{"compound": "Cs2AgGaCl6", "space_group": "Fm-3m", "system": "(110) surface, 7.2 Å film", "method": "HSE06", "calculated lowest direct band-gap energy E_dir [eV]": 3.698}
{"compound": "Cu2TlCsCl4 (010)", "space_group": "I222", "system": "11.9 Å thin film", "method": "HSE06", "calculated lowest direct band-gap energy E_dir [eV]": 4.527}
{"compound": "ordered Zr0.5Ti0.5O2", "space_group": "P-421m", "method": "r²SCAN", "calculated lowest direct band-gap energy E_dir [eV]": 2.857, "experiment": "Zr0.5Ti0.5O2 (alloy, Pbcn): band gap 3.65 eV (diffuse reflectance at room temperature)"}
{"compound": "InGa2Al3P6", "space_group": "C2", "system": "(100) surface, 5.9 Å film", "method": "N12-SX", "calculated lowest direct band-gap energy E_dir [eV]": 1.269}
{"compound": "Ge3AsP2", "space_group": "C2/m", "system": "ultrathin sheet, 1-layer slab", "method": "sX-LDA", "calculated lowest direct band-gap energy E_dir [eV]": 2.136}
{"compound": "WSTe", "space_group": "Pmma", "system": "ultrathin sheet, 2 ML", "method": "HSE06+D3", "calculated lowest direct band-gap energy E_dir [eV]": 1.691}
{"compound": "LiSeAsS (010)", "space_group": "Cm", "system": "5.3 Å thin film", "method": "HSE06", "calculated lowest direct band-gap energy E_dir [eV]": 1.775}
{"compound": "BiAgRb2Cl6 (100)", "space_group": "I4/m", "system": "3.7 Å thin film", "method": "r²SCAN", "remark": "doubtful: the gap is so narrow that the bands may be crossed or inverted", "calculated lowest direct band-gap energy E_dir [eV]": 0.156}
{"compound": "NbVO5", "space_group": "P4/nmm", "method": "PBEsol+U", "calculated lowest direct band-gap energy E_dir [eV]": 1.806}
{"compound": "CdBaOS (11-20)", "space_group": "P63mc", "system": "6.3 Å thin film", "method": "HISS", "calculated lowest direct band-gap energy E_dir [eV]": 3.582}
{"compound": "AgLaCaTe3 (001)", "space_group": "P21/m", "system": "9.5 Å thin film", "method": "HSE12s", "calculated lowest direct band-gap energy E_dir [eV]": 1.476}
{"compound": "KNa2P", "space_group": "Pmmn", "system": "(010) surface, 12.8 Å film", "method": "HSE12", "calculated lowest direct band-gap energy E_dir [eV]": 1.116}
{"compound": "Cs3H2F (001)", "space_group": "Immm", "system": "6.5 Å thin film", "method": "HSE06", "calculated lowest direct band-gap energy E_dir [eV]": 3.071}
{"compound": "Al3BN2P2 (11-20)", "space_group": "P3m1", "system": "6.6 Å thin film", "method": "HSE06", "calculated lowest direct band-gap energy E_dir [eV]": 2.457}
{"compound": "ordered In0.25Al0.75N (11-20)", "space_group": "R3m", "system": "4.8 Å thin film", "method": "MVS", "calculated lowest direct band-gap energy E_dir [eV]": 1.671}
{"compound": "In2Ga2P3As", "space_group": "P3m1", "method": "PBEsol", "calculated lowest direct band-gap energy E_dir [eV]": 0.187}
{"compound": "AcCsSSe (11-20)", "space_group": "R3m", "system": "8.9 Å thin film", "method": "sX-LDA", "calculated lowest direct band-gap energy E_dir [eV]": 2.723}
{"compound": "RbAlS2", "space_group": "Ama2", "system": "(110) surface, 5.2 Å film", "method": "N12", "calculated lowest direct band-gap energy E_dir [eV]": 2.684}
{"compound": "In2ScYN4", "space_group": "P21/m", "method": "PBEsol", "calculated lowest direct band-gap energy E_dir [eV]": 1.207}
{"compound": "AlInSbAs", "space_group": "P3m1", "method": "GW (G₀W₀@r²SCAN)", "calculated lowest direct band-gap energy E_dir [eV]": 0.721}
{"compound": "FrTlCl3", "system": "(110) film, about 8 Å thick, with F for the outermost Cl", "method": "HSE06", "calculated lowest direct band-gap energy E_dir [eV]": 3.316}
{"compound": "MgCdHg3Te5", "space_group": "Imm2", "method": "MS1", "remark": "doubtful: the gap is so narrow that the bands may be crossed or inverted", "calculated lowest direct band-gap energy E_dir [eV]": 0.128}
{"compound": "RbCsSb2S4 (100)", "space_group": "C2", "system": "15.8 Å thin film", "method": "HSEsol", "calculated lowest direct band-gap energy E_dir [eV]": 2.627}
{"compound": "BeCsBr3 (010)", "space_group": "Cmc21", "system": "7.1 Å thin film", "method": "HSE06", "calculated lowest direct band-gap energy E_dir [eV]": 5.775}